Simulation summary

Task: estimate the PBE0@PBE result for a sheet of Bi3SbTe6 in Cm (2 layers).
Answer: calculated direct band gap 1.481 eV

Task: estimate the HSE result for monoclinic Sb2SeTe2 in Pm.
Answer: calculated direct band gap 0.569 eV
In experiments on Sb2SeTe2 (alloy, R-3m), the band gap is 0.38 eV (4.2 K, infrared transmission).

Q: What does SCAN give for the (0 0 1) face of monoclinic InGaAlN3 (indium gallium aluminum nitride) in P21 (14.6 Å film)?
A: The calculated direct band gap is 2.079 eV.

Task: estimate the LAK result for the (11-20) face of hexagonal CsInO2 (cesium indium oxide) in P63/mmc (6.8 Å film).
Answer: calculated direct band gap 2.621 eV

Q: What does PBE+D4 give for the (1 1 0) face of diaspore (HAlO2) (6.9 Å film)?
A: The calculated direct band gap is 3.442 eV.

Task: estimate the GGA-PBE result for the (010) surface of monoclinic HfO2 in P21/c (5.2 Å film).
Answer: calculated direct band gap 2.001 eV
Experimentally, bulk HfO2 (monoclinic, P21/c) has a smallest direct gap of 5.61 eV (powder, 300 K, diffuse reflectance).

Task: estimate the HSE06@PBE result for an atomically thin sheet of trigonal ZrSSe in P3m1 (5 layers).
Answer: calculated direct band gap 2.179 eV

Task: estimate the RPBE+D3 result for 4H-silicon carbide.
Answer: calculated direct band gap 3.352 eV
As measured, SiC (3C, F-43m) has a smallest direct gap of 6.0 eV (298 K).

Q: What does LDA give for the (10-11) face of trigonal BaCd2Sb2 (barium cadmium antimonide) in P-3m1 (11.0 Å film)?
A: The calculated direct band gap is 0.822 eV.

Task: estimate the GGA-PBEsol result for the (1 0 0) face of monoclinic silica (SiO2) in P21 (4.3 Å film).
Answer: calculated direct band gap 5.494 eV
As measured, bulk SiO2 (P42/mnm) has an optical gap of 8.75 eV (single crystal, 290 K, optical absorption threshold).

Task: estimate the HSEsol result for the (1 1 0) face of cubic CsKSe (cesium potassium selenide) in F-43m (14.2 Å film).
Answer: calculated direct band gap 2.519 eV

Q: What does PBEsol+D3(BJ) give for the (001) surface of SrCaGe in Pnma (18.4 Å film)?
A: The calculated direct band gap is 0.363 eV.

Q: What does PBEsol+U give for a (001) slab of lead sulfide (PbS) (about 15 Å thick, with Sn for the outermost Pb)?
A: The calculated direct band gap is 0.457 eV.

Q: What does GGA-PBEsol give for monoclinic GeSiO4 in P21/c?
A: The calculated direct band gap is 2.604 eV.

Task: estimate the HSEsol result for the (010) surface of Cd2Hg3Se2Te3 in Cm (6.9 Å film).
Answer: calculated direct band gap 1.663 eV

Q: What does HSE06@PBE give for alpha-zinc diphosphide in P43212?
A: The calculated direct band gap is 2.291 eV.
In the lab, ZnP2 (P43212) shows a smallest direct gap of 2.46 eV (optical spectra).

Task: estimate the HSE06@PBE result for the (0001) face of corundum-type gallium oxide (13.4 Å film).
Answer: calculated direct band gap 4.556 eV
Experimentally, bulk Ga2O3 (α (corundum), R-3c) has a smallest direct gap of 5.3 eV.

Task: estimate the PBE0@PBE result for the (1 0 0) face of orthorhombic CdZnF4 (cadmium zinc fluoride) in Cmmm (13.9 Å film).
Answer: calculated direct band gap 5.387 eV

Q: What does PBE0@PBE give for the (11-20) face of trigonal InAl2BP4 in P3m1 (5.6 Å film)?
A: The calculated direct band gap is 1.891 eV.

Q: What does SCAN give for orthorhombic germanium selenide?
A: The calculated direct band gap is 1.042 eV.
In experiments on it, the smallest direct gap is 1.15 eV (single crystal, room-temperature absorption).

Q: What does GGA-PBE give for the (0 1 0) face of orthorhombic tantalum pentoxide (Ta2O5) in Pmmn (13.1 Å film)?
A: The calculated direct band gap is 2.068 eV.
In the lab, bulk Ta2O5 (Amm2) shows a band gap of 4.0 eV (powder, diffuse reflectance).

Q: What does r²SCAN give for the (1 0 0) face of orthorhombic zinc tin nitride (ZnSnN2) in Pca21 (5.9 Å film)?
A: The calculated direct band gap is 0.719 eV.

Q: What does LAK give for trigonal In2AlSb3 (indium aluminum antimonide) in P3m1?
A: The calculated direct band gap is 0.771 eV.

Task: estimate the HSE06@PBE result for the (11-20) face of wurtzite cadmium sulfide in P63mc (6.3 Å film).
Answer: calculated direct band gap 2.867 eV
Experimentally, bulk CdS (P63mc) has a band gap of 2.45 eV (298 K).

Task: estimate the WC result for Mg2Zn3S5 in R3m.
Answer: calculated direct band gap 2.519 eV

Q: What does HSE give for 3R-copper indium oxide?
A: The calculated direct band gap is 2.416 eV.

Q: What does HSE06@PBE give for the (1 1 0) face of gallium arsenide (GaAs) (6.1 Å film)?
A: The calculated direct band gap is 1.601 eV.
In experiments on bulk GaAs (zincblende, F-43m), the band gap is 1.4 eV.

Q: What does GGA-PBEsol give for the (1 0 0) face of orthorhombic Ba-Sr-Bi compound Ba3SrBi2 in Immm (5.3 Å film)?
A: The calculated direct band gap is 0.203 eV.

Task: estimate the HSE06@PBE result for the (1 1 0) face of monoclinic HfSnO4 (hafnium tin oxide) in C2/m (11.3 Å film).
Answer: calculated direct band gap 4.097 eV

Q: What does HSE give for the (001) surface of rock-salt RbBr in Fm-3m (6.8 Å film)?
A: The calculated direct band gap is 5.341 eV.
Experimentally, bulk RbBr (NaCl structure, Fm-3m) has a band gap of 7.2 eV.

Q: What does r2SCAN+D3(BJ) give for an atomically thin sheet of monoclinic Sn3GeSe8 in P2/m (2 layers)?
A: The calculated direct band gap is 0.729 eV.

Task: estimate the HSE06@PBE result for a (100) slab of alumina (Al2O3) (about 12 Å thick, with Ga for the outermost Al).
Answer: calculated direct band gap 5.608 eV